PBE0 gives InScO3 (space group P63/mmc) a calculated direct band gap of 4.473 eV.
r²SCAN predicts that MgS (space group P63mc) has a calculated direct band gap of 4.061 eV.
HSE06@PBE predicts that Cd1 Mg2 O4 Zn1 (space group No. 156) (ε_biax = -1% in the (11-20) plane) has a calculated direct band gap of 2.415 eV.
HSE06@PBE gives perovskite potassium magnesium trifluoride ([110] axis strained uniaxially by -1.5%) a calculated direct band gap of 9.862 eV.
HSE06 predicts that Al1 B1 N1 P1 (space group No. 156) (P = 5 GPa) has a calculated direct band gap of 2.295 eV.
PBEsol predicts that Al2 Ga1 N3 (space group No. 156) has a calculated direct band gap of 2.910 eV. Experimentally, Al2 Ga1 N3 (alloy, P63mc) has a band gap of 4.87 eV (film, optical transmittance and reflectance).
LDA gives Pb1 Se1 Sn1 Te1 (space group No. 31) a calculated direct band gap of 0.561 eV.
GW (G₀W₀@PBE) predicts that Mg2 P2 Sr1 (space group No. 164) (keeping the SrMg2As2 lattice) has a calculated direct band gap of 2.515 eV.